Computed values

formula  symmetry  case  method  result  expt.
chalcopyrite lithium indium telluride  -  -  r²SCAN  lattice thermal conductivity in its best direction at 300 K by the Boltzmann equation in r2SCAN 6.35 W/(m K)  -
Ruddlesden-Popper Sr3Mo2O7  -  -  r²SCAN, for the best-conducting or the mean polarisation  energy of the lowest plasmon for the best-conducting or the mean polarisation 1.01 eV  -
Sc3Ir2 intermetallic  P-3m1  -  r²SCAN  shear modulus 43 GPa; Young's modulus 115 GPa  -
half-Heusler ScNiBi  -  -  r²SCAN's bands fitted to HSE06's (with spin-orbit coupling)  band gap of the bands used, in HSE06 with spin-orbit coupling 0.19 eV  -
alpha-cadmium diphosphide  -  -  r²SCAN with the gap of HSE06, with independent particles  highest principal refractive index at 1550 nm 2.97  -
zinc hafnium nitride Zn2Hf5N3  R-3m  -  r²SCAN  energy of formation -1.22 eV per atom  -
barium strontium lead oxide BaSrPb2O6  Pmn21  -  Meep, on r²SCAN with the gap of HSE06  efficiency of a flat lens's zone at 633 nm 17.3 %  -
potassium lithium titanium oxide KLi3TiO4  P-1  -  r²SCAN  net moment 0.00 μB per atom  -
BaPdBi intermetallic  Pnma  -  r²SCAN  net moment 0.00 μB per atom  -
La3O3S  R-3  -  r²SCAN  energy of formation -3.33 eV per atom  -
Na2UO4  Pbam  -  DD-r²SCANH with spin-orbit coupling  calculated band gap 4.84 eV  -
CsAsTe2  P21/c  (001) slab  r²SCAN+rVV10  surface energy 0.25 J/m²  -
bismuth platinum telluride BiPt2Te3  P3m1  -  r²SCAN+rVV10  volume 25.3 Å³ per atom  -
H-lanthanum borate  -  -  r²SCAN  energy of formation -3.33 eV per atom  -
HgP2  P63/mmc  -  optB86b-vdW  density 6.41 g/cm³; energy above competing phases 23 meV/atom  -
Li3AlMo2O6(AsO4)2  P-1  -  r²SCAN  volume 11.1 Å³ per atom  volume 11.31 Å³/atom (298 K, diffraction)
moncheite (platinum ditelluride)  -  -  r²SCAN+D4  density 9.91 g/cm³; energy above competing phases -81 meV/atom; states at Fermi level 0.40 per eV per atom  density 10.16 g/cm³ (moncheite)
SiTeS  P-1  -  r²SCAN  electron mass in the lightest direction 0.39 mₑ; electron mass in the heaviest direction 2.89 mₑ; electrons' distance to the next band at their edge 1.78 eV; electrons' least distance to the next band, among the states near their edge 1.32 eV; distance from the electrons' edge to the other spin's 0.00 eV; hole mass in the lightest direction 1.05 mₑ  -
KAg3Al2 intermetallic  Cmcm  -  r²SCAN  density 5.16 g/cm³; energy above competing phases -27 meV/atom; cohesive energy 2.88 eV/atom; states at Fermi level 0.24 per eV per atom  -
bismuth copper telluride BiCuTe2  P3m1  temperature: 300  Boltzmann equation in r²SCAN+rVV10  mean lattice thermal conductivity at 300 K by the Boltzmann equation in r2SCAN 1.45 W/(m K); lattice thermal conductivity in its worst direction at 300 K by the Boltzmann equation in r2SCAN 1.22 W/(m K); ratio of the best direction's lattice thermal conductivity to the worst's at 300 K by the Boltzmann equation in r2SCAN 1.28; mean width of the phonons, as a share of their frequency, at 300 K by the Boltzmann equation in r2SCAN 4.28 %; share of the lattice thermal conductivity that is tunnelling between modes at 300 K by the Boltzmann equation in r2SCAN 5.41 %  -
Li4Ge3SiO10  P1  -  r²SCAN  lattice thermal conductivity in its best direction at 300 K by the Boltzmann equation in r2SCAN 11.33 W/(m K)  -
D022-TiGa3  -  -  r²SCAN, from the Fermi surface  mean plasma frequency 4.83 eV  -
Ti4Mn3Pt intermetallic  Pmmm  (112) slab  r²SCAN  work function 4.34 eV  -
Ca5B3N6  Im-3m  -  r²SCAN+rVV10  plasma frequency along a 1.95 eV; plasma frequency along b 1.95 eV; plasma frequency along c 1.95 eV; highest plasma frequency of any direction 1.95 eV  -